formula  symmetry  system  functional  calculated smallest valence-to-conduction band gap at the same k-point [eV]  observed
ZrSn2SSe5  P3m1  -  r2SCAN+rVV10  1.269  -
Zn2GeTe4  I-42m  +1.5% uniaxial strain along [100]  B3PW91  2.138  -
h-BN  P63/mmc  -0.75% uniaxial strain along [1-100]  HSE  6.044  BN (hexagonal layered, P63/mmc): smallest direct gap = 6.36 eV (film, 300 K, photocurrent excitation spectroscopy)
CsNaZnO2  C2/c  -  r2SCAN+D3(BJ)  2.945  -
Ga1 In2 N5 Y2  R3̄m, no. 166  -  evGW0@r2SCAN  2.120  -
CaSnO3  R-3  +2% biaxial strain in the (0001) plane, other dimensions held  DD-RSH-CAM  6.191  -
YSc2InN4  Pmmm  +1.5% biaxial strain in the (010) plane  HSE  1.753  -
tungsten oxytetrafluoride (WOF₄)  I4, no. 79  -  HSE  6.439  -
Cd2 Cs1 P2 Rb1  P4mm, no. 99  -  evGW0@PBEsol  1.161  -
Au1 Ga1 Se2  P4₂/m, no. 84  -  WC  2.789  -
ordered MgS₀.₂₅Te₀.₇₅  Amm2, no. 38  -  B1WC  2.512  -
ordered SrS₀.₅Te₀.₅  P4/mmm, no. 123  -  DD-PBE0  3.014  -
defect chalcopyrite zinc aluminum telluride  -  -  HSE  2.515  -
ordered AlP₀.₅Sb₀.₅  Pmc2₁, no. 26  +2.4% [001] uniaxial strain  HISS  1.758  -
Mg1 S1 Se1 Zn1  P1, no. 1  -  LDA  1.656  -
Si2 Sn1  I4̄m2, no. 119  -  TASK  0.646  -